RbS (P-62m, #189) by r²SCAN+rVV10 => cell volume per atom 33.8 Å³ per atom [observed: RbS (R-3m): volume = 39.38 Å³/atom (diffraction)]
NaHfI5 (Cmmm, #65) by r2SCAN meta-GGA => cell volume per atom 51.9 Å³ per atom
KFeNiAs2 (I-4m2) by r2SCAN meta-GGA => cell volume per atom 20.7 Å³ per atom
CsFe2(PO4)2 (I-42m, #121) by r2SCAN meta-GGA => cell volume per atom 19.9 Å³ per atom
Ta3B2C2 (Immm, #71) by GGA-PBE => cell volume per atom 10.3 Å³ per atom
TlCu3S2 (R-3m, #166) by HSE06 hybrid DFT => cell volume per atom 25.7 Å³ per atom
CuCd2InS4 (I-42m, #121) by r²SCAN+rVV10 => cell volume per atom 22.9 Å³ per atom
(C8H12N2)(Br2) (Immm, #71) by r²SCAN+D4 => cell volume per atom 13.4 Å³ per atom
MnOs3 (Pmma, #51) by r2SCAN meta-GGA => cell volume per atom 13.7 Å³ per atom
CaNiSn (P4/nmm) by r2SCAN meta-GGA => cell volume per atom 22.4 Å³ per atom
lithium phosphorodifluoridate (LiPO2F2) (Pnma, #62) by PBE0 => cell volume per atom 12.0 Å³ per atom
manganese(III) oxide hydroxide (MnO(OH)) (Cc, #9) by r²SCAN+U+rVV10 => cell volume per atom 9.2 Å³ per atom [observed: MnO(OH) (Pnma): volume = 8.72 Å³/atom (diffraction)]
SrCuBSe3 (Cmcm) by HSE06 hybrid DFT => cell volume per atom 25.9 Å³ per atom
beta-lithium metagallate by GGA-PBE => cell volume per atom 11.2 Å³ per atom [observed: volume = 10.75 Å³/atom (diffraction)]
Fr2TeAt6 (P63mc, #186) by r²SCAN+rVV10 => cell volume per atom 48.1 Å³ per atom
Fe2NiBe4Si2 (I4/mmm, #139) by r2SCAN meta-GGA => cell volume per atom 9.3 Å³ per atom
Cs2NiI6 (P-3m1, #164) by r²SCAN+rVV10 => cell volume per atom 39.4 Å³ per atom
LuNiBC (P4/nmm, #129) by r2SCAN meta-GGA => cell volume per atom 11.3 Å³ per atom
Cu2B2SeS3 (C2) by r²SCAN+rVV10 => cell volume per atom 14.6 Å³ per atom
CsLi2Bi (Pmmn, #59) by r²SCAN+rVV10 => cell volume per atom 33.0 Å³ per atom
KInTe2 (I-4m2, #119) by HSEsol => cell volume per atom 35.4 Å³ per atom [observed: KInTe2 (I4/mcm): volume = 33.78 Å³/atom (296 K, diffraction)]
La2RhCd (Fm-3m) by r2SCAN meta-GGA => cell volume per atom 26.3 Å³ per atom
barium platinate (BaPtO3) (P63/mmc, #194) by vdW-DF3-opt2 => cell volume per atom 15.2 Å³ per atom
KYGeS4 (P21/m, #11) by r²SCAN+rVV10 => cell volume per atom 24.7 Å³ per atom